SnGe3Si6 in Imm2, #44 | DFT-LDA (remark: without LO-TO splitting) | maximum zone-center phonon frequency (no LO-TO splitting): 484 cm^-1
Ba2SrAs2 in P-3m1, #164, (0001)-plane biaxial strain: +1.5%, cell clamped out of plane | DFT (PBEsol) | lowest ω_opt(Γ) (< 0 if imaginary): 69.65 cm^-1
K3Sc3Te5Se in Cm, #8 | r2SCAN meta-GGA | average ε_∞: 6.839 | n_∞ (orientational average): 2.615
Rh2PdAuNi4Ge4 in I4mm, +1.6% biaxial strain in the (001) plane, other dimensions held | DFT (PBEsol) (remark: without LO-TO splitting) | maximum zone-center phonon frequency (no LO-TO splitting): 297 cm^-1
wurtzite indium(III) antimonide | PBEsol+D3(BJ) (remark: without LO-TO splitting) | maximum zone-center phonon frequency (no LO-TO splitting): 183 cm^-1; vs lab value: InSb (F-43m): highest zone-centre phonon = 184.8 cm⁻¹
RbNa2As in R-3m, #166 | HSE06 hybrid DFT | theoretical minimum direct energy gap: 0.532 eV
K2AsOF5 in I4mm, #107 | HSE06 hybrid DFT (remark: doubtful) | m_h* (harmonic average over directions): 4.495 m_0
Ir4Co in R-3m, #166 | DFT (PBEsol) | net magnetization: 0.32 μ_B/atom
YMoPb in P4/nmm, #129 | SevenNet-l3i5 (machine-learned potential) (remark: doubtful: it relaxed to a cell whose proportions differ from the given one's by over 8%) | lowest ω_opt(Γ) (< 0 if imaginary): -107.8 cm^-1
cubic CaNbO3 | DFT (PBEsol) (remark: without LO-TO splitting) | maximum zone-center phonon frequency (no LO-TO splitting): 659 cm^-1
NaIn3 in I4/mmm, #139 | AM05 | electronic density of states near the Fermi level (within about 0.2 eV): 0.430 states/eV per atom | average v_F: 10.15 10⁵ m/s
AlB2-type tantalum diboride in P6/mmm, #191 | r2SCAN+rVV10 | electronic density of states near the Fermi level (within about 0.4 eV): 0.318 states/eV per atom
BaZrN2 in P4/nmm, #129, at 8 GPa | r2SCAN meta-GGA | volume per atom: 17.1 Å^3/atom
CdSnPAs in I212121, #24, under biaxial strain of -2% in the (100) plane | r2SCAN meta-GGA | length of lattice vector a: 6.136 angstrom | b lattice parameter: 5.940 angstrom | c lattice constant: 11.59 angstrom | mass per unit volume: 5.298 g/cc | average distance from each atom to its closest neighbor: 2.554 angstrom | shortest P–neighbor distance in the first coordination shell: 2.530 angstrom
NbIr in P4/mmm | HSE06 hybrid DFT | electronic density of states near the Fermi level (within about 0.2 eV): 0.667 states/eV per atom | average v_F: 7.311 10⁵ m/s
Ca2TeI2 in R-3m, #166 | r2SCAN+rVV10 | formation energy from the elements: -2.04 eV/atom